crystal  space group  functional  result  experiment
SbNS2Cl6  Immm  rev-vdW-DF2  V/N 25.5 A^3/atom  volume = 26.22 Å³/atom (diffraction)
CaAl2Cl8  C2/c  r2SCAN+rVV10  formation enthalpy -2.11 eV per atom  -
FeGa2Ge  P42/mnm  r2SCAN+rVV10  largest atom-resolved magnetic moment 1.09 μB; saturation magnetisation μ_0M_s 0.18 T; absolute spin polarisation at the Fermi level 84 %; lowest energy among non-FM spin configurations, referenced to FM 20 meV per magnetic atom  -
ZrOsB  Pmma  r2SCAN meta-GGA  total magnetic moment per atom 0.00 Bohr magnetons per atom  -